{"formula": "Ni2RhAl4", "sg": "R-3m", "xc": "N12", "average volume per atom [Å3/atom]": 13.2}
{"formula": "AgCo8", "sg": "I4/mmm", "xc": "PET-OMat-S (machine-learned potential)", "average volume per atom [Å3/atom]": 11.6}
{"formula": "La2MnZnAs2S2", "sg": "P-4m2", "case": "+0.5% (100) biaxial strain", "xc": "PBEsol", "average volume per atom [Å3/atom]": 22.1}
{"formula": "LuScCu2O2Se2", "sg": "P4mm", "case": "uniaxial strain ∥ [110]: -1.5%", "xc": "PBEsol", "average volume per atom [Å3/atom]": 14.8}
{"formula": "Ti2V3Rh", "sg": "R-3m", "xc": "AM05", "average volume per atom [Å3/atom]": 14.4}
{"formula": "ScGa2AlN4", "sg": "Pmm2", "xc": "HSE06", "average volume per atom [Å3/atom]": 11.8}
{"formula": "TiRuSi", "sg": "Pnma", "case": "+2% uniaxial strain along [010]", "xc": "PBEsol", "average volume per atom [Å3/atom]": 14.2, "lab value": "unstrained TiRuSi (Ima2): volume 14.16 Å³/atom (diffraction)"}
{"formula": "Y6ScInN8", "sg": "P2/m", "case": "-0.5% biaxial strain in the (100) plane", "xc": "PET-MAD-S 1.6 (machine-learned potential)", "average volume per atom [Å3/atom]": 13.9}